Simulation summary

When Hg3AsSe4I (P63mc) is measured, the optical gap is 2.13 eV (taken as an indirect gap, at an unstated temperature, from a Tauc plot of absorption, on a single crystal). HSE06@PBE gives hexagonal Hg₃AsSe₄I in P6₃mc a calculated energy gap of 2.0 eV.

SevenNet-0 (machine-learned potential) gives trigonal Ti₄W₂CN in P-3m1 a formation energy per atom of -0.7 eV atom⁻¹.

GGA-PBE gives δ-MoN in P63mc (+2% biaxial strain in the (0001) plane, other dimensions held) (remark: doubtful: the average over energy may be far from the value at the Fermi level itself, and can even change the other way) a near-Fermi-level density of states (DOS, window half-width ≈ 0.4 eV) of 0.405 states/eV per atom.

HSE03 gives orthorhombic GeSnO₃ in Amm2 a calculated lowest direct band-gap energy E_dir of 3.255 eV.

MACE-MPA-0 (machine-learned potential) gives Ti4VN5 in R-3m a lowest ω_opt(Γ) (< 0 if imaginary) of 124.8 cm⁻¹.

PW91 gives a free-standing 2D crystal of ordered WS₀.₅Se₁.₅ (+3% in-plane uniaxial strain perpendicular to the shortest lattice vector, other dimensions fixed) a calculated lowest direct band-gap energy E_dir of 1.402 eV.

r²SCAN gives trigonal ordered Sn₀.₂₅Si₀.₇₅ in P3m1 (same cell size and shape as GeSi₃) an average nearest-neighbor distance ⟨d_NN⟩ of 2.325 Å and a mean bond length between the Sn site and its 4 nearest neighbours of 2.451 Å.

GGA-PBEsol predicts that cubic Sr₂HfSnO₆ in Fm-3m (remark: without LO-TO splitting) has a top zone-centre optical mode of 841 cm⁻¹.

GGA-PBEsol predicts that rhombohedral TaGe₂Sb in R3m has an atomic volume of 20 Å^3/atom.

GGA-PBE gives trigonal HgMnS₂ in P3m1 a formation energy per atom of -0.3 eV atom⁻¹.

PBE+D3(BJ) gives CrI2 in P21 (-3% uniaxial strain along [100], other dimensions held) an average nearest-neighbor distance ⟨d_NN⟩ of 2.708 Å, a shortest bond length from Cr to its first coordination sphere of 2.708 Å and a longest center-to-vertex distance in the Cr coordination polyhedron of 2.721 Å.

GLLB-SC gives a free-standing 2D crystal of germanium monosulfide (strained -1.2% along both in-plane axes) an average electron effective mass of 0.39 m₀.